Computed values

MgGeS$_2$ (R$\bar{3}$m) | PET-OMat-S (machine-learned potential) | bulk modulus 66 GPa
Al$_2$Ru$_3$Ta (Cmmm) | r²SCAN | electronic density of states near the Fermi level (within about 0.2 eV) 0.304 states/eV per atom | isotropically averaged Drude plasma energy 4.364 eV | product of resistivity and electron mean free path, averaged over directions 16.44 10⁻¹⁶ Ω m²
AgAsSe (Pnma), on the lattice of AgSbSe | r²SCAN | ⟨d$_{NN}$⟩ 2.506 Å | average distance from the As site to its 4 nearest neighbors 2.629 Å
MoBr3 (C2/m) | rVV10 | mean atomic volume 27.1 Å^3/atom [expt.: MoBr3 (Pmmn): volume 28.53 Å³/atom (diffraction)]
Hf2InN (R3m) | r²SCAN | ρλ figure of merit for basal-plane transport 15.28 10⁻¹⁶ Ω m² | ρλ figure of merit for c-axis transport 23.24 10⁻¹⁶ Ω m² | relative total energy (P63/mmc phase taken as zero) 12.65 meV atom⁻¹
AlMn$_5$ (P4/mmm) | PET-OMat-S (machine-learned potential) | lowest ω$_{opt}$(Γ) (< 0 if imaginary) 130.2 cm-1
hexagonal-diamond Ge, +3% shear strain between [0001] and [11-20] | r²SCAN (remark: without LO-TO splitting) | highest-frequency Γ mode without LO–TO splitting 295 cm-1 [expt.: unstrained Ge (4-layer polytype, P63/mmc): highest zone-centre phonon 299 cm⁻¹ (powder, Raman)]
wurtzite ZnO (P63mc), +4.5% shear strain between [1-100] and [11-20] | PET-OMat-S (machine-learned potential) | lowest ω$_{opt}$(Γ) (< 0 if imaginary) 93.88 cm-1